DFT results

[HSE06 hybrid DFT] NiPS3 in C2/m, (011) surface, ending in S over S, NiP and S, from the bulk band edges: ionization energy = 6.8 eV [lab value: NiPS3 (C2/m): ionisation energy = 6.2 eV (UV photoelectron spectroscopy)]
[HSE06 hybrid DFT] BaFe₂(P₂O₇)₂(100) slab in P-1, #2, terminated by O over half a plane of Ba and P, from the bulk band edges: ionization energy = 8.9 eV
[r2SCAN+rVV10] potassium zinc arsenide (KZnAs) in P6₃/mmc, #194, (0001) surface plane, terminated by half a plane of K over ZnAs, from the bulk band edges (remark: The ionisation energy lies outside the usual range, so it may be wrong): ionization energy = 1.1 eV
[r2SCAN meta-GGA] Ca3Ga2Si3O12 in Ia-3d, (110) surface, ending in half a plane of O over 2 O, from the bulk band edges: ionization energy = 7.4 eV